crystal	symmetry	case	measured	functional	volume per atom [Å3/atom]
Pt3Pd3Ta2Mg4	P4/mmm	-	-	r²SCAN	15.7
In3Co	P42/mnm	uniaxial strain ε = +2.25% along [110]	unstrained In3Co (P42/mnm): volume 20.70 Å³/atom (diffraction)	r²SCAN	20.7
Nb12WO33	C2	+0.5% biaxial strain in the (100) plane	-	SevenNet-0 (machine-learned potential)	14.6
IrMoNb2O8	Imm2	-	-	PET-OMat-S (machine-learned potential)	12.1